According to GW (G0W0 from r2SCAN), Cu incorporated on the Ag sublattice in AgCNS (space group Pnnm) (sublattice concentration 1/8) has a theoretical largest gap near E_F of 3.312 eV and a theoretical energy separation between the highest filled and lowest empty states of 3.312 eV. As measured, AgCNS (C2/c) has a band gap of 3.4 eV (powder, nanostructure, diffuse reflectance).
According to HSE06 hybrid DFT, Na substituting for Ge in alpha-quartz GeO2 (space group P3121) (1 in 9) has a theoretical largest gap near E_F of 2.818 eV, a theoretical energy separation between the highest filled and lowest empty states of 2.818 eV, a net μ_spin per cell of 1 μ_B and a largest local spin magnetic moment μ_spin of 0.784 μ_B. Measurements on undoped GeO2 (hexagonal, quartz type, P3121) find a band gap of 6.6 eV.
According to DFT-LDA, Ca substituting for Mg in KMg4Sb3 (space group P4/mmm) (1 in 16) has a theoretical largest gap near E_F of 0.782 eV and a theoretical energy separation between the highest filled and lowest empty states of 0.782 eV.
According to HSE06 hybrid DFT, Cl incorporated on the Se sublattice in a sheet of TeSe2 (sublattice concentration 1/24) has a theoretical largest gap near E_F of 0.852 eV and a theoretical energy separation between the highest filled and lowest empty states of 0.000 eV.
According to r2SCAN+rVV10, Fe substituting for Zn in Ag2ZnI4 (space group Pmn21) (1 in 4) has a theoretical largest gap near E_F of 0.904 eV and a theoretical energy separation between the highest filled and lowest empty states of 0.904 eV.
According to HSE06 hybrid DFT, Sn incorporated on the Al sublattice in Al6Ge5 (space group R-3c) (sublattice concentration 1/24) has a theoretical largest gap near E_F of 0.610 eV and a theoretical energy separation between the highest filled and lowest empty states of 0.000 eV.
At the DFT (PBEsol) level, N substituting for O (next to 2 Hf and 1 Sn) in HfSnO4 (space group Pmn21) (12.5% N) (remark: doubtful) shows a theoretical largest gap near E_F of 0.903 eV.
According to HSE06 hybrid DFT, Bi incorporated on the Ba sublattice in Ruddlesden-Popper ZrBa2O4 (space group I4/mmm) (sublattice concentration 1/10) has a theoretical largest gap near E_F of 2.135 eV, a theoretical energy separation between the highest filled and lowest empty states of 1.571 eV, a net μ_spin per cell of 1 μ_B and a largest local spin magnetic moment μ_spin of 0.169 μ_B.
According to AM05, CdCN2 (space group R-3m) has a theoretical largest gap near E_F of 2.320 eV and a theoretical energy separation between the highest filled and lowest empty states of 2.320 eV.
At the HSE06 hybrid DFT level, RuY15O24 (space group R-3) (remark: doubtful) shows a theoretical largest gap near E_F of 2.477 eV.
According to MGGAC, LT-PtTiGe has a theoretical largest gap near E_F of 1.112 eV and a theoretical energy separation between the highest filled and lowest empty states of 1.112 eV.
At the DFT (PBEsol) level, Sr incorporated on the K sublattice in LaKO2 (space group P63/mmc) (sublattice concentration 1/8) shows a theoretical largest gap near E_F of 3.528 eV and a theoretical energy separation between the highest filled and lowest empty states of 0.000 eV.
At the r2SCAN+D3(BJ) level, Li3NaCs2As2 (space group Pm) shows a theoretical largest gap near E_F of 0.951 eV and a theoretical energy separation between the highest filled and lowest empty states of 0.951 eV.
At the r2SCAN+D3(BJ)-ATM level, W2HfO8 (space group P-3m1) shows a theoretical largest gap near E_F of 4.262 eV and a theoretical energy separation between the highest filled and lowest empty states of 4.262 eV.
At the HSE06 hybrid DFT level, Zn2HgS2Te (space group P3m1) shows a theoretical largest gap near E_F of 0.764 eV and a theoretical energy separation between the highest filled and lowest empty states of 0.764 eV.
At the DD-r2SCANH level, ZnFr4P2 (space group R-3m) shows a theoretical largest gap near E_F of 1.507 eV and a theoretical energy separation between the highest filled and lowest empty states of 1.507 eV.
According to r2SCAN meta-GGA, Sn3ZrS7Se (space group P3m1) has a theoretical largest gap near E_F of 0.986 eV and a theoretical energy separation between the highest filled and lowest empty states of 0.986 eV.
According to HSE06 hybrid DFT, S incorporated on the As sublattice in CuAsTe3 (space group P21) (sublattice concentration 1/8) (remark: doubtful) has a theoretical largest gap near E_F of 0.582 eV and a theoretical energy separation between the highest filled and lowest empty states of 0.000 eV.
At the HSE06 hybrid DFT level, Hg incorporated on the Cu sublattice in Ga2Cu2STe3 (space group C2) (sublattice concentration 1/8) shows a theoretical largest gap near E_F of 1.071 eV and a theoretical energy separation between the highest filled and lowest empty states of 0.000 eV.
According to r2SCAN meta-GGA, ordered CdS0.5Se0.5 (space group P-1) (remark: doubtful) has a theoretical largest gap near E_F of 0.272 eV and a theoretical energy separation between the highest filled and lowest empty states of 0.272 eV.
According to r2SCAN meta-GGA, a neutral Ge vacancy (site 1 of 2) in Ge4HfSnO8 (space group P2/m) (42-atom host supercell) (remark: doubtful) has a theoretical largest gap near E_F of 1.044 eV.
According to evGW0@r2SCAN, Ag incorporated on the Ca sublattice in Sc4MgCaO8 (space group R3m) (sublattice concentration 1/4) has a theoretical largest gap near E_F of 2.724 eV and a theoretical energy separation between the highest filled and lowest empty states of 2.619 eV.
According to DFT (PBEsol), a neutral Be vacancy in Be2MgP2 (space group P-3m1) (45-atom host supercell) has a theoretical largest gap near E_F of 0.547 eV and a theoretical energy separation between the highest filled and lowest empty states of 0.000 eV.
According to DSH, a neutral Cu antisite on the Bi site in BiCuBaTe3 (space group P-1) (36-atom host supercell) has a theoretical largest gap near E_F of 1.401 eV and a theoretical energy separation between the highest filled and lowest empty states of 0.000 eV.